DFT results

According to DFT (LDA), monoclinic AlLaSeS [Pm] (ε_biax = +0.8% in the (001) plane) has a volume of 22.7 A^3/atom.
At the r2SCAN+SOC level, V2GeN [P63/mmc] shows a volume of 11.6 A^3/atom.
Experiment gives unstrained ZrO2 (P21/c) a volume of 11.72 Å³/atom (diffraction). According to PET-OMat-S (machine-learned potential), monoclinic zirconium dioxide (-3.6% strain applied along the [010] axis) has a volume of 11.9 A^3/atom.
According to rigid-ion Morse (force field), MgZr2O5 [Cmcm] has a volume of 13.8 A^3/atom.
Experimentally, unstrained Ag2O3 (Fdd2) has a volume of 12.36 Å³/atom (diffraction). According to hybrid DFT (HSE06), orthorhombic Ag2O3 (silver(III) oxide) [Fdd2] (ε_biax = -2% in the (100) plane) has a volume of 12.3 A^3/atom.
Experimentally, Ca2Ta2O7 (Fd-3m) has a volume of 12.67 Å³/atom (diffraction). According to DFT-PBEsol, triclinic Ca2Ta2O7 (calcium pyrotantalate) [P-1] has a volume of 14.7 A^3/atom.
At the r2SCAN+SOC level, monoclinic ZrGaInZnN4 [Pm] shows a volume of 13.6 A^3/atom.
In the lab, Bi2CuO4 (P4/ncc) shows a volume of 15.04 Å³/atom (diffraction). At the SevenNet-0 (machine-learned potential) level, kusachiite (copper bismuth oxide) (remark: not the ground state) shows a volume of 15.5 A^3/atom.
According to r2SCAN+SOC, Hf2Ta2CN3 [Cmmm] has a volume of 11.3 A^3/atom.
At the DFT (LDA) level, cubic InCdLi2 [F-43m] shows a volume of 17.6 A^3/atom.
In the lab, MoO2 (P21/c) shows a volume of 10.96 Å³/atom (diffraction). At the DFT (LDA) level, rhombohedral MoO2 (molybdenum dioxide) [R3m] shows a volume of 10.7 A^3/atom.
In experiments on unstrained Ag3AsO4 (P-43n), the volume is 14.31 Å³/atom (diffraction). At the PET-OMAD-S (machine-learned potential) level, cubic Ag3AsO4 (silver(I) arsenate) [P-43n] (ε_biax = +2% in the (001) plane) shows a volume of 14.4 A^3/atom.
According to r2SCAN+SOC, Cu2IrAg [P4/mmm] has a volume of 13.5 A^3/atom.
In experiments on BNbO4 (I41/amd), the volume is 8.81 Å³/atom (diffraction). At the DFT (LDA) level, BNbO4 [F-43m] shows a volume of 17.9 A^3/atom.
At the GFN1-xTB (tight binding) level, monoclinic Ga2InBAs3P [Cm] shows a volume of 20.9 A^3/atom.
Measurements on NiSi2 (Fm-3m) find a volume of 13.17 Å³/atom (diffraction). At the DFT (r2SCAN) level, fluorite-type nickel disilicide shows a volume of 13.0 A^3/atom.
At the PET-MAD-S 1.6+D3(BJ) (machine-learned potential) level, orthorhombic BSe (boron monoselenide) [Fmm2] shows a volume of 16.0 A^3/atom.
At the HISS level, tetragonal NiPd2RuGe2 [P-4m2] (+1.5% strain applied along the [001] axis) shows a volume of 14.1 A^3/atom.
At the DFT (r2SCAN) level, monoclinic NaO2F2 [C2/m] shows a volume of 12.5 A^3/atom.
In experiments on ScNaO2 (R-3m), the volume is 11.77 Å³/atom (diffraction). At the DFT (r2SCAN) level, hexagonal ScNaO2 [P63/mmc] shows a volume of 11.7 A^3/atom.
At the DFT-PBEsol level, Li4ZrS4 [I-42m] shows a volume of 21.6 A^3/atom.
At the DFT (LDA) level, orthorhombic CdSrO2 [Pnma] shows a volume of 14.5 A^3/atom.
At the DFT-PBEsol level, trigonal Ag3Te2 [P-3m1] shows a volume of 23.4 A^3/atom.
At the r2SCAN+rVV10 level, tetragonal CuIr2Zr [P4/mmm] shows a volume of 14.9 A^3/atom.